First-principles data

Crystal; Space group; Functional; Result; experiment
CoLa₂LiO₆; I4/m; HSE06 hybrid DFT; calculated minimum vertical gap between the valence and conduction bands 1.60 eV; -
H₆LaNaRu; F-43m; HSE06 hybrid DFT; "calculated minimum vertical gap between the valence and conduction bands 3.85 eV; calculated SOC-corrected band gap 3.60 eV"; -
Cu₂KLaS₆Sb₂; Pmn2₁; r²SCAN+rVV10; calculated minimum vertical gap between the valence and conduction bands 1.16 eV; -
WMoO6; P21/m; HSE06 hybrid DFT; "calculated minimum vertical gap between the valence and conduction bands 3.68 eV; calculated SOC-corrected band gap 2.70 eV"; -
Be₃Te₄Zn; P3m1; HSE06 hybrid DFT; "calculated minimum vertical gap between the valence and conduction bands 2.98 eV; calculated SOC-corrected band gap 2.29 eV"; -
K2S; Pnma; HSE06 hybrid DFT; calculated minimum vertical gap between the valence and conduction bands 3.44 eV; -
Al₇As₇Si₄; P3m1; HSE06 hybrid DFT; "calculated minimum vertical gap between the valence and conduction bands 1.47 eV; calculated SOC-corrected band gap 1.13 eV"; -
LiReO4; I41cd; HSE06 hybrid DFT; calculated minimum vertical gap between the valence and conduction bands 5.85 eV; -
thorium oxycarbonate; P-62c; HSE06 hybrid DFT; calculated minimum vertical gap between the valence and conduction bands 6.19 eV; -
CsLaS2; P63/mmc; r²SCAN+rVV10; calculated minimum vertical gap between the valence and conduction bands 2.99 eV; -
Ba₂BiNbO₆; R-3; HSE06 hybrid DFT; calculated minimum vertical gap between the valence and conduction bands 3.18 eV; Ba2BiNbO6 (double perovskite, R-3): smallest direct gap = 3.24 eV (film, UV-vis transmission and reflection)
BBeGdO₄; P1; HSE06 hybrid DFT; calculated minimum vertical gap between the valence and conduction bands 6.98 eV; -
KNbSe2; P63/mmc; r²SCAN+rVV10; calculated minimum vertical gap between the valence and conduction bands 1.25 eV; -
K₃Se₄V; Pnma; HSE06 hybrid DFT; calculated minimum vertical gap between the valence and conduction bands 2.07 eV; -
orthorhombic-I hafnium oxide; -; HSE06 hybrid DFT; calculated minimum vertical gap between the valence and conduction bands 6.13 eV; HfO2 (monoclinic, P21/c): smallest direct gap = 5.61 eV (powder, 300 K, diffuse reflectance)
ZnP3Cl2; P2; HSE06 hybrid DFT; calculated minimum vertical gap between the valence and conduction bands 2.70 eV; -
Al₄Ca₃O₉; Cmm2; HSE06 hybrid DFT; "calculated minimum vertical gap between the valence and conduction bands 5.73 eV; density ρ 3.07 g cm⁻³; E_compound − E_competing phases 11 meV atom⁻¹"; -
As₅Ir₇Se₉Te₂; P1; r²SCAN+rVV10; calculated minimum vertical gap between the valence and conduction bands 0.67 eV; -
AlCu₁₁GdNb₃O₁₆; P1; HSE06 hybrid DFT; calculated minimum vertical gap between the valence and conduction bands 2.18 eV; -
Al₆As₄MgSe₄; F-43m; HSE06 hybrid DFT; calculated minimum vertical gap between the valence and conduction bands 2.15 eV; -
Zr3O4S2; I4/mmm; HSE06 hybrid DFT; "calculated minimum vertical gap between the valence and conduction bands 2.47 eV; calculated SOC-corrected band gap 2.39 eV; density ρ 5.86 g cm⁻³; E_compound − E_competing phases 36 meV atom⁻¹"; -
Hg2CdZnSe4; I-4; HSE06 hybrid DFT; "calculated minimum vertical gap between the valence and conduction bands 0.83 eV; calculated SOC-corrected band gap 0.70 eV"; -
Rb3NbO4; Pnma; r2SCAN meta-GGA; "calculated minimum vertical gap between the valence and conduction bands 4.42 eV; calculated SOC-corrected band gap 4.40 eV"; -
MgBe2F6; P43212; HSE06 hybrid DFT; calculated minimum vertical gap between the valence and conduction bands 9.48 eV; -